Calculated properties

| Crystal | Space group | Case | Theory | V/N [Å³ per atom] | experiment |
|---|---|---|---|---|---|
| NiPd5C2 | C2, #5 | - | HSE03 | 12.5 | - |
| Cs2NaP | P6_3/mmc, #194 | - | BLYP+D3(BJ) | 36.9 | - |
| HfWCSi | R3m, #160 | external pressure of 20 GPa | PBEsol | 12.9 | - |
| C2H4S2 | Pna2_1, #33 | - | rVV10 | 13.5 | - |
| CoPt2Ge4 | C2/m | - | r2SCAN | 16.0 | - |
| Au2GeSe3 | Cmc2_1, #36 | (100) biaxial strain, ε = +0.75% | r²SCAN+D3(BJ) | 25.7 | - |
| cubic bismuth(III) fluoride | - | - | PET-OMAD-S (machine-learned potential) | 11.5 | volume = 12.10 Å³/atom (295 K, diffraction) |
| Ca2TaIr4Si3 | P-4m2, #115 | - | HSE06 | 17.4 | - |
| Hf2CrSi6 | C222, #21 | - | PBEsol | 14.5 | - |
| Ti2HfC | P6_3/mmc, #194 | - | PET-OMat-S (machine-learned potential) | 15.4 | - |
| Ta2P2SO | P-1, #2 | - | MACE-MPA-0 (machine-learned potential) | 15.4 | - |
| CdZn4O5 | I4/mmm, #139 | (001) biaxial strain, ε = +1% | MACE-MPA-0 (machine-learned potential) | 11.1 | - |
| Pt2Cu3 | I4/mmm, #139 | - | SevenNet-0 (machine-learned potential) | 13.6 | - |
| SnSe | Pm-3m | - | WC | 23.4 | SnSe (Fm-3m): volume = 27.27 Å³/atom (diffraction) |
| A15 Cr3Pt | - | (111) biaxial strain, ε = +1.5% | r²SCAN-L | 12.6 | unstrained Cr3Pt (Pm-3n): volume = 13.03 Å³/atom (diffraction) |
| BeHg2SeTe2 | Imm2, #44 | - | HSE06 | 28.3 | - |